r2SCAN meta-GGA run on Na₂AgZn₂TaO₆ (C2/m) finished: volume per atom = 11.5 Å³/atom
r2SCAN meta-GGA run on InHf₂SbS₆ (P3̄1m) finished: volume per atom = 27.6 Å³/atom
r2SCAN+U+rVV10 run on CuFe₃(PO₄)₄ (Pm) finished: volume per atom = 11.0 Å³/atom
r2SCAN+rVV10 run on wurtz-stannite Cu₂MgSiSe₄ finished: volume per atom = 21.7 Å³/atom [experiment: volume = 21.98 Å³/atom (293 K, diffraction)]